Simulation summary

We ran SOGGA on Cu3Ni4Co(11-20) in P3m1 (film 6.2 angstroms in thickness) and found that its DOS within ~0.2 eV of EF is 1.252 states/eV per atom, its spin polarization around the Fermi energy is -70.79 % and its maximum local spin moment is 1.861 Bohr magnetons.
When AgMgCl3 in R-3 is calculated with PET-MAD-S 1.6 (machine-learned potential), the cell volume per atom is 22.3 Å^3/atom.
We ran PBEsol on NiB in Cmcm and found that its DOS within ~0.4 eV of EF is 0.310 states/eV per atom.
We ran r2SCAN+rVV10 on Y2NBi(100) in P4/nmm (film 9.0 angstroms in thickness) and found that its surface energy σ is 1.24 J/m².
When Nb4Ta8Si4C15P in P3m1 is calculated with r2SCAN, the DOS within ~0.4 eV of EF is 0.362 states/eV per atom.
We ran r2SCAN on TiRhCoSn in F-43m (remark: not the ground state) and found that its lowest optical phonon frequency at Γ (imaginary shown as negative) is 179.2 cm^-1.
We ran LDA on Vac_F (q = 0) (site 1 of 3) in Y2CsF7 in Cmmm (supercell size: 40 atoms) and found that its net spin magnetisation per cell is 1 Bohr magnetons and its maximum local spin moment is 0.532 Bohr magnetons.
When a (001) film of Fe2Pt (about 11 Å thick, with Co for the outermost Fe) is calculated with PBEsol+DMFT, the largest paramagnetic-state d-shell local moment at long times is 2.279 Bohr magnetons and the largest instantaneous d-shell magnetic moment is 2.639 Bohr magnetons.
When Pb substituting for Fe (6-fold site) in Fe3O4 in I41/amd (1 in 12) is calculated with HSE06 (remark: doubtful: the cell isn't fully relaxed), the DOS within ~0.4 eV of EF is 0.057 states/eV per atom, the spin polarization around the Fermi energy is -92.23 %, the net spin magnetisation per cell is 50 Bohr magnetons and the maximum local spin moment is 4.210 Bohr magnetons.
When Nb3Ti3GeSi2(10-10) in P-62m (film 17.7 angstroms in thickness) is calculated with r2SCAN, the work function Φ is 4.18 eV.
We ran LDA on a neutral Ca interstitial in CaMgCu in Pbcm (24-atom cell, from the pure elements) (remark: doubtful: it includes the strain energy of another functional's geometry) and found that its energy of formation is 1.93 eV.
We ran r2SCAN on diamond cubic elemental silicon in Fd-3m and found that its cell volume per atom is 20.2 Å^3/atom. As measured, it has a volume of 20.02 Å³/atom (298 K, diffraction).